* YLuV2O8 [I-4m2, no. 119]: DFT (PBEsol) lowest optical phonon at the zone centre (negative if imaginary) 90.07 cm⁻¹, mean electronic relative permittivity 4.394, long-wavelength refractive index (mean over directions) 2.096, birefringence (extraordinary less ordinary index) 0.202
* PuCl3 [P6_3/m, no. 176], +4.5% (0001) biaxial strain, out-of-plane dimension fixed: r2SCAN meta-GGA largest spin moment on one atom 4.824 μB, energy relative to the unstrained cell 21.71 meV/atom, mean in-plane stress, positive in tension 2.643 GPa
* CdSc2SiN4 [I-42m, no. 121], at 10 GPa: DFT-LDA theoretical smallest direct gap 2.853 eV
* LaCuAlSi2 [I4mm, no. 107]: PET-OMat-S (machine-learned potential) (remark: without LO-TO splitting) highest zone-center phonon frequency 332 cm⁻¹
* TaNbMoNi [F-43m, no. 216], at the lattice parameters of TaNbMoRh: DFT (PBEsol) net magnetic moment 0.0 μB per atom
* HfSiO4 [I41/amd], -3% uniaxial strain along [110]: r2SCAN meta-GGA (remark: without LO-TO splitting) highest zone-center phonon frequency 1034 cm⁻¹ [measured: unstrained HfSiO4 (I41/amd): highest zone-centre phonon = 1018 cm⁻¹ (Raman spectroscopy)]
* In2Te [C2/m, no. 12], biaxial ε_∥ = -4.5%, (001) plane: DFT-LDA density of states within about 0.2 eV of the Fermi level 0.301 states/eV per atom
* YTiAu2Ge2 [P3m1], on the lattice of YScAu2Ge2: HSE06 hybrid DFT density of states within about 0.2 eV of the Fermi level 0.218 states/eV per atom, spin polarisation near the Fermi level 77.96 %, largest spin moment on one atom 1.021 μB
* Ba3Lu4O9 [R3, no. 146], +2.4% (10-10) biaxial strain, out-of-plane dimension fixed: r2SCAN+SOC theoretical band gap 3.7 eV [measured: unstrained Ba3Lu4O9 (R3): band gap = 5.64 eV (powder, diffuse reflectance)]
* wolframite-type NiMoO4 [P2/c, no. 13], +2% (010) biaxial strain, out-of-plane dimension fixed: optB88-vdW (remark: not the ground state) largest spin moment on one atom 1.538 μB [measured: unstrained NiMoO4 (C2/m): ordered moment = 1.62 μB (for Ni, 1.5 K, neutron powder diffraction)]
* V2BC [Amm2, no. 38]: PET-MAD-S 1.6 (machine-learned potential) volume 9 Å³ per atom
* Sc4HfCu [P4/mmm, no. 123]: r2SCAN meta-GGA formation energy -0.1 eV per atom